Calculated properties

In experiments on Mn3Ga (I4/mmm), the saturation moment per atom is 0.26 μB (D022).
Q: What does PBEsol give for D022 Mn3Ga (I4/mmm) (remark: not the ground state)?
A: The net spin moment is 1.16 Bohr magnetons per atom.

Q: What does r²SCAN give for monoclinic CoNi2Cu5 (C2/m, No. 12)?
A: The net spin moment is 0.32 Bohr magnetons per atom.

Q: What does TASK give for monoclinic KLiMnO2 (C2/m, No. 12) (↑↓↑↓ spin stacking of (010) planes)?
A: The net spin moment is 0.00 Bohr magnetons per atom.

Task: estimate the rev-vdW-DF2 result for LiFeI4 (P2/m).
Answer: net spin moment 0.69 Bohr magnetons per atom

Task: estimate the PBEsol result for Mn3CoNi4 (P4/mmm) (-3% biaxial strain in the (001) plane).
Answer: net spin moment 0.78 Bohr magnetons per atom

Q: What does optB88-vdW give for trigonal Co3Pd2Ge3 (P3m1, No. 156)?
A: The net spin moment is 0.24 Bohr magnetons per atom.

Task: estimate the PBEsol result for triclinic MnAu2Ag6 (P-1, No. 2).
Answer: net spin moment 0.47 Bohr magnetons per atom

Task: estimate the PBEsol result for ScMnAsO (P4/nmm) (spins parallel) (remark: doubtful).
Answer: net spin moment 0.36 Bohr magnetons per atom

Task: estimate the HSE06 result for Fe2Pt5Zn (I4/mmm) (spins alternating (110) planes).
Answer: net spin moment 0.00 Bohr magnetons per atom

Measurements on ScCo2Sn (Fm-3m) find a saturation moment per atom of 0.255 μB (at 4.2 or 5 K).
Q: What does HSE06 give for tetragonal ScCo2Sn (P4/mmm, No. 123) (ordering with P4/mmm symmetry, 67% of pairs unlike)?
A: The net spin moment is 0.26 Bohr magnetons per atom.

Task: estimate the r²SCAN result for cubic VPd3 (Pm-3m, No. 221) (uniaxially strained by +1.5% along [001]) (remark: doubtful: the cells may be in different spin or electronic states, so their differences needn't come from the stated change).
Answer: net spin moment 0.35 Bohr magnetons per atom

Q: What does PBEsol give for FePtCuNi2 (Cm) (R3m order with 20% unlike pairs)?
A: The net spin moment is 0.80 Bohr magnetons per atom.

Q: What does HSE06 give for trigonal Cu2VAlO4 (P-3m1, No. 164)?
A: The net spin moment is 0.25 Bohr magnetons per atom.

Q: What does r²SCAN give for tetragonal CoPd4 (I4/m, No. 87) (ferromagnetic)?
A: The net spin moment is 0.69 Bohr magnetons per atom.

Q: What does LDA give for tetragonal MnAuCu (I4mm, No. 107)?
A: The net spin moment is 1.27 Bohr magnetons per atom.

Task: estimate the PBEsol result for SrCr2O5 (P21/m).
Answer: net spin moment 0.00 Bohr magnetons per atom

Q: What does LDA give for pyrochlore Lu2Ru2O7?
A: The net spin moment is 0.08 Bohr magnetons per atom.

Q: What does HSE06 give for trirutile Ta2VO6 (biaxially strained by +1% in the (001) plane) (remark: not the ground state)?
A: The net spin moment is 0.33 Bohr magnetons per atom.

Task: estimate the PBEsol+SOC result for cubic TaCo2 (Fd-3m, No. 227).
Answer: net spin moment 0.18 Bohr magnetons per atom

Q: What does HSE06 give for M'-fergusonite ErTaO4 (at the lattice parameters of ScTaO4)?
A: The net spin moment is 0.50 Bohr magnetons per atom.

Task: estimate the PBEsol+SOC result for tetragonal AmOCl (P4/nmm, No. 129) (uniaxially strained by +0.75% along [110]).
Answer: net spin moment 1.89 Bohr magnetons per atom

Task: estimate the PBEsol result for wurtz-kesterite Ag2FeSiS4 (↑↑↓↓ spin order).
Answer: net spin moment 0.00 Bohr magnetons per atom

Q: What does PBEsol give for tetragonal Pu3Al (P4mm, No. 99)?
A: The net spin moment is 0.00 Bohr magnetons per atom.

Experimentally, UAuSb2 (P4/nmm) has a saturation moment per atom of 0.2 μB (1.9 K, spontaneous magnetization).
Task: estimate the HSE06 result for UAuSb2 (P4/nmm).
Answer: net spin moment 0.00 Bohr magnetons per atom